DFT results

Q: What does r²SCAN+D4 give for rock-salt potassium bromide?
A: The TO phonon at Γ is 119 cm⁻¹.
Measurements on it find a zone-centre TO phonon of 116 cm⁻¹ (single crystal).

Q: What does revPBE give for chalcopyrite silver gallium diselenide?
A: The lattice constant a is 6.118 Å and the lattice constant c is 11.346 Å.
Experiment gives it a = 5.98 Å (chalcopyrite, 300 K).

Task: estimate the optB86b-vdW result for pyrite-type cobalt diselenide.
Answer: magnetic moment 0.04 μB per atom

Task: estimate the PET-OMat, Reuss's bound at 300 K, on a structure that the potential relaxed and DFT didn't result for vanadium metal in Im-3m, no. 229.
Answer: bulk modulus 163 GPa
As measured, it has a bulk modulus of 161.9 GPa (isothermal).

Q: What does vdW-DF2 give for Ba2B10O17 in P-1, no. 2?
A: The calculated least direct gap is 5.61 eV.

Task: estimate the revPBE result for akermanite dicalcium magnesium disilicate.
Answer: isotropic shear modulus 27.3 GPa, isotropic Young's modulus 73.3 GPa, isotropic Poisson's ratio 0.340, elastic constant C11 125 GPa, elastic constant C12 81.9 GPa and elastic constant C13 37.4 GPa
Experimentally, it has a C11 of 175 GPa (295 K, piezoelectric resonance) and a C13 of 66 GPa (295 K, piezoelectric resonance).

Q: What does DFT (r2SCAN) give for ferroelectric sodium nitrite?
A: The bulk modulus is 30 GPa.
Experimentally, NaNO2 (Imm2) has a bulk modulus of 21.9 GPa (single crystal, diamond-anvil single-crystal XRD).

Task: estimate the DFT (r2SCAN) result for Rb2AgVS4 in Fddd.
Answer: cohesive energy 3.73 eV per atom

Q: What does hybrid DFT (HSE06) give for B1 lanthanum monoselenide?
A: The lattice constant a is 6.064 Å.
In the lab, it shows a = 6.067 Å (NaCl type (B1), powder, synchrotron x-ray diffraction).

Task: estimate the DFT (r2SCAN) result for cesium thulium cadmium telluride (CsTmCdTe3) in Cmcm, no. 63.
Answer: lattice constant a 4.489 Å and lattice constant c 11.780 Å
Experimentally, it has a = 4.457, b = 16.824, c = 11.696 Å (293 K, diffraction, on the paper's own axes).

Q: What does DFT (r2SCAN) give for cerous oxide in P-3m1, no. 164?
A: The lattice constant a is 3.870 Å and the lattice constant c is 6.067 Å.
Experimentally, it has a = 3.89, c = 6.07 Å (D5_2 type).

Q: What does RPA give for klockmannite copper monoselenide in P6_3/mmc, no. 194 (r2SCAN-optimized structure)?
A: The cohesive energy is 3.01 eV per atom.
In experiments on it, the cohesive energy is 603 kJ/mol (heats of formation).

Q: What does PBE0 give for potassium gallium tin selenide (KGaSnSe4) in I222, no. 23?
A: The formation energy is -0.83 eV per atom.

Q: What does HISS give for bismuth iron oxide (Bi2Fe4O9) in Pbam, no. 55 (structure optimized with r2SCAN+U)?
A: The calculated band gap is 4.55 eV.
In experiments on it, the optical gap is 2.13 eV (mullite-type, powder, direct transition, calcined above 873 K, diffuse reflectance).

Q: What does revTPSS give for hafnium germanate in I4_1/a, no. 88?
A: The formation energy is -2.63 eV per atom.

Task: estimate the DFT-PBE result for CrB-type nickel monoboride.
Answer: volume 8.1 Å³ per atom
In the lab, it shows a volume of 8.02 Å³/atom (diffraction).

Q: What does PBE0 give for AuTeI in P2_1/c, no. 14?
A: The calculated band gap is 2.26 eV.
As measured, it has an optical gap of 0.9 eV (approximate value, spectral reflectance).

Task: estimate the vdW-DF2 result for diindium tritelluride in Imm2, no. 44.
Answer: formation energy -0.32 eV per atom
Experiment gives In2Te3 (F-43m) a formation enthalpy of -45.8 kcal/mol (298 K).

Q: What does LAK give for GdB6 in Pm-3m?
A: The formation energy is -0.45 eV per atom.

Task: estimate the PBEsol+U result for Gd2CuO4 in I4/mmm (on the r2SCAN+rVV10 structure) (remark: on the structure from r²SCAN+rVV10, of the electrons alone, at long wavelengths).
Answer: refractive index 2.63 and birefringence 0.643

Task: estimate the optB86b-vdW result for sodium trifluoromanganate in Pnma, no. 62.
Answer: lattice constant a 5.772 Å, lattice constant b 7.987 Å and lattice constant c 5.513 Å
Experimentally, NaMnF3 (Pnma) has a = 5.747, b = 8.004, c = 5.548 Å (diffraction, on the paper's own axes).

Q: What does rVV10 give for magnesia?
A: The elastic constant C33 is 275 GPa, the elastic constant C44 is 144 GPa and the elastic constant C66 is 144 GPa.
In experiments on it, the C44 is 156.13 GPa (single crystal, 298 K).

Q: What does rev-vdW-DF2 give for CrB-type PrNi?
A: The volume is 21.9 Å³ per atom.
Experimentally, it has a volume of 22.06 Å³/atom (diffraction).

Task: estimate the PBE0 result for γ-cuprous iodide (structure from r2SCAN with the rVV10 vdW correction).
Answer: calculated least direct gap 3.38 eV
Measurements on it find a band gap of 3.1 eV (zincblende).